Computed values

FeCo4Ni3 (R-3m) was studied in DFT-r2SCAN, where its maximum atomic magnetic moment μ<sub>max</sub> equals 3.04 μB, its magnetisation μ<sub>0M</sub> equals 1.66 T, its magnitude of the spin polarisation P at the Fermi energy equals 72 % and its energy by which FM order is favored over the best competing order equals 112 meV per magnetic atom. TiMn<sub>3</sub>B<sub>4</sub> (Pm) was studied in DFT-r2SCAN (remark: the magnetic order is undecided), where its maximum atomic magnetic moment μ<sub>max</sub> equals 2.57 μB, its magnetisation μ<sub>0M</sub> equals 0.00 T, its magnitude of the spin polarisation P at the Fermi energy equals 0.00 % and its energy by which FM order is favored over the best competing order equals -1 meV per magnetic atom. TaNbO<sub>3</sub>F<sub>3</sub> (R3m) was studied in DFT-r2SCAN, where its maximum atomic magnetic moment μ<sub>max</sub> equals 0.23 μB, its magnetisation μ<sub>0M</sub> equals 0.00 T, its magnitude of the spin polarisation P at the Fermi energy equals 0.00 % and its energy by which FM order is favored over the best competing order equals -22 meV per magnetic atom. Within DFT-r2SCAN, Ta5Re4Ni (P4/m) is found to have a maximum atomic magnetic moment μ<sub>max</sub> of 0.71 μB, a magnetisation μ<sub>0M</sub> of 0.00 T, a magnitude of the spin polarisation P at the Fermi energy of 0.00 % and an energy by which FM order is favored over the best competing order of -12 meV per magnetic atom. Within DFT-r2SCAN, Cu4ZnFeGe2S8 (Amm2) is found to have a maximum atomic magnetic moment μ<sub>max</sub> of 3.20 μB, a magnetisation μ<sub>0M</sub> of 0.00 T and an energy by which FM order is favored over the best competing order of -9 meV per magnetic atom. Within DFT-r2SCAN, Fe<sub>2</sub>Pt<sub>3</sub>Sn (Cmmm) is found to have a maximum atomic magnetic moment μ<sub>max</sub> of 3.19 μB, a magnetisation μ<sub>0M</sub> of 0.87 T, a magnitude of the spin polarisation P at the Fermi energy of 35 % and an energy by which FM order is favored over the best competing order of 31 meV per magnetic atom. Within r2SCAN+U, TaMoO4 (I41md) is found to have a maximum atomic magnetic moment μ<sub>max</sub> of 1.70 μB, a magnetisation μ<sub>0M</sub> of 0.00 T and an energy by which FM order is favored over the best competing order of -11 meV per magnetic atom. KBa<sub>2</sub>CoO<sub>4</sub>(O<sub>2</sub>) (Ibam) was studied in r2SCAN+U, where its maximum atomic magnetic moment μ<sub>max</sub> equals 2.93 μB, its magnetisation μ<sub>0M</sub> equals 0.00 T and its energy by which FM order is favored over the best competing order equals -7.9 meV per magnetic atom. Bi2PtAuO7 (Imma) was studied in DFT-r2SCAN (remark: the magnetic order is undecided), where its maximum atomic magnetic moment μ<sub>max</sub> equals 0.40 μB, its magnetisation μ<sub>0M</sub> equals 0.08 T, its magnitude of the spin polarisation P at the Fermi energy equals 95 % and its energy by which FM order is favored over the best competing order equals 4 meV per magnetic atom. NaBa<sub>7</sub>Fe<sub>2</sub>Ti<sub>3</sub>Nb<sub>3</sub>O<sub>24</sub> (R3m) was studied in r2SCAN+U, where its maximum atomic magnetic moment μ<sub>max</sub> equals 4.03 μB, its magnetisation μ<sub>0M</sub> equals 0.00 T and its energy by which FM order is favored over the best competing order equals -17 meV per magnetic atom. KBaBiCdO<sub>6</sub> (F-43m) was studied in r2SCAN+rVV10, where its maximum atomic magnetic moment μ<sub>max</sub> equals 0.30 μB, its magnetisation μ<sub>0M</sub> equals 0.15 T, its magnitude of the spin polarisation P at the Fermi energy equals 75 % and its energy by which FM order is favored over the best competing order equals 9 meV per magnetic atom. La2InO2 (I4/mmm) was studied in DFT-r2SCAN, where its maximum atomic magnetic moment μ<sub>max</sub> equals 0.65 μB, its magnetisation μ<sub>0M</sub> equals 0.00 T and its energy by which FM order is favored over the best competing order equals -32 meV per magnetic atom. Within DFT (LDA), Ba8O7 (Fm-3m) (remark: the magnetic order is undecided) is found to have a maximum atomic magnetic moment μ<sub>max</sub> of 0.05 μB, a magnetisation μ<sub>0M</sub> of 0.04 T and a magnitude of the spin polarisation P at the Fermi energy of 1 %. Nb<sub>2</sub>V<sub>4</sub>O<sub>9</sub> (P-3c1) was studied in r2SCAN+U, where its maximum atomic magnetic moment μ<sub>max</sub> equals 2.11 μB, its magnetisation μ<sub>0M</sub> equals 0.00 T and its energy by which FM order is favored over the best competing order equals -194 meV per magnetic atom. TiTaO<sub>4</sub> (Cmm2) was studied in DFT-PBEsol, where its maximum atomic magnetic moment μ<sub>max</sub> equals 0.31 μB, its magnetisation μ<sub>0M</sub> equals 0.03 T and its magnitude of the spin polarisation P at the Fermi energy equals 50 %. Fe<sub>2</sub>CoRh (Fm-3m) was studied in DFT-r2SCAN, where its maximum atomic magnetic moment μ<sub>max</sub> equals 3.28 μB, its magnetisation μ<sub>0M</sub> equals 2.16 T, its magnitude of the spin polarisation P at the Fermi energy equals 57 % and its energy by which FM order is favored over the best competing order equals 251 meV per magnetic atom. Within r2SCAN+U, Li2FeAuO4 (P2/m) is found to have a maximum atomic magnetic moment μ<sub>max</sub> of 3.97 μB, a magnetisation μ<sub>0M</sub> of 0.00 T and an energy by which FM order is favored over the best competing order of -5 meV per magnetic atom. Within r2SCAN+U, stranskiite (CuZn<sub>2</sub>(AsO<sub>4</sub>)<sub>2</sub>) is found to have a maximum atomic magnetic moment μ<sub>max</sub> of 0.72 μB, a magnetisation μ<sub>0M</sub> of 0.00 T and an energy by which FM order is favored over the best competing order of -1 meV per magnetic atom. CaCo5O10 (C2/c) was studied in r2SCAN+U, where its maximum atomic magnetic moment μ<sub>max</sub> equals 1.03 μB, its magnetisation μ<sub>0M</sub> equals 0.00 T and its energy by which FM order is favored over the best competing order equals -19 meV per magnetic atom. trirutile V<sub>2</sub>WO<sub>6</sub> was studied in DFT-r2SCAN, where its maximum atomic magnetic moment μ<sub>max</sub> equals 1.42 μB, its magnetisation μ<sub>0M</sub> equals 0.00 T and its energy by which FM order is favored over the best competing order equals -25 meV per magnetic atom. In experiments on it, the ordered moment is 0.9 μB (for V, neutron powder diffraction). Within r2SCAN+rVV10, CsTmCoS<sub>3</sub> (Cmcm) (remark: 4f moments left out) is found to have a maximum atomic magnetic moment μ<sub>max</sub> of 2.24 μB, a magnetisation μ<sub>0M</sub> of 0.00 T and an energy by which FM order is favored over the best competing order of -53 meV per magnetic atom. Within HSEsol, ZnCrSe<sub>2</sub> (P-4m2) (remark: the magnetic order is undecided) is found to have a maximum atomic magnetic moment μ<sub>max</sub> of 3.55 μB, a magnetisation μ<sub>0M</sub> of 0.51 T and an energy by which FM order is favored over the best competing order of 25 meV per magnetic atom. Within DFT-r2SCAN, Fe<sub>3</sub>Co<sub>4</sub> (P4/mmm) is found to have a maximum atomic magnetic moment μ<sub>max</sub> of 3.09 μB, a magnetisation μ<sub>0M</sub> of 2.38 T, a magnitude of the spin polarisation P at the Fermi energy of 40 % and an energy by which FM order is favored over the best competing order of 75 meV per magnetic atom. Within DFT-r2SCAN, CrMnCo4GaSn (P4/mmm) (remark: the magnetic order is undecided) is found to have a maximum atomic magnetic moment μ<sub>max</sub> of 3.39 μB, a magnetisation μ<sub>0M</sub> of 1.01 T, a magnitude of the spin polarisation P at the Fermi energy of 14 % and an energy by which FM order is favored over the best competing order of 2 meV per magnetic atom. Within DFT-r2SCAN, La<sub>6</sub>TiRu<sub>2</sub>N<sub>9</sub> (Immm) is found to have a maximum atomic magnetic moment μ<sub>max</sub> of 0.86 μB, a magnetisation μ<sub>0M</sub> of 0.00 T, a magnitude of the spin polarisation P at the Fermi energy of 0.00 % and an energy by which FM order is favored over the best competing order of -63 meV per magnetic atom. Within r2SCAN+U, FeMoO₃ (R3c) (remark: the magnetic order is undecided) is found to have a maximum atomic magnetic moment μ<sub>max</sub> of 3.86 μB, a magnetisation μ<sub>0M</sub> of 0.00 T and an energy by which FM order is favored over the best competing order of -203 meV per magnetic atom. Within DFT-r2SCAN, YbMn<sub>4</sub>Be<sub>10</sub>As<sub>10</sub> (C2/m) is found to have a maximum atomic magnetic moment μ<sub>max</sub> of 4.35 μB, a magnetisation μ<sub>0M</sub> of 0.00 T and an energy by which FM order is favored over the best competing order of -35 meV per magnetic atom. BiMg<sub>35</sub>O<sub>36</sub> (I4/mmm) was studied in DFT-r2SCAN (remark: the magnetic order is undecided), where its maximum atomic magnetic moment μ<sub>max</sub> equals 0.11 μB, its magnetisation μ<sub>0M</sub> equals 0.02 T and its magnitude of the spin polarisation P at the Fermi energy equals 100 %. Fe<sub>3</sub>Ni<sub>2</sub>Pt<sub>6</sub>Sn<sub>2</sub> (I-43m) was studied in DFT-r2SCAN, where its maximum atomic magnetic moment μ<sub>max</sub> equals 3.27 μB, its magnetisation μ<sub>0M</sub> equals 0.69 T, its magnitude of the spin polarisation P at the Fermi energy equals 43 % and its energy by which FM order is favored over the best competing order equals 116 meV per magnetic atom. Within DFT-r2SCAN, Heusler Cu<sub>2</sub>MnIn is found to have a maximum atomic magnetic moment μ<sub>max</sub> of 3.98 μB, a magnetisation μ<sub>0M</sub> of 0.80 T, a magnitude of the spin polarisation P at the Fermi energy of 23 % and an energy by which FM order is favored over the best competing order of 54 meV per magnetic atom. Measurements on it find a saturation magnetisation of 0.77 T (0 K). Within DFT-r2SCAN, Ca3AlO (Pm-3m) (remark: the magnetic order is undecided) is found to have a maximum atomic magnetic moment μ<sub>max</sub> of 0.20 μB, a magnetisation μ<sub>0M</sub> of 0.05 T and a magnitude of the spin polarisation P at the Fermi energy of 1 %. Within DFT-r2SCAN, Nb3Tc4Ga2 (I4/mmm) (remark: the magnetic order is undecided) is found to have a maximum atomic magnetic moment μ<sub>max</sub> of 0.48 μB, a magnetisation μ<sub>0M</sub> of 0.09 T, a magnitude of the spin polarisation P at the Fermi energy of 26 % and an energy by which FM order is favored over the best competing order of -0.2 meV per magnetic atom.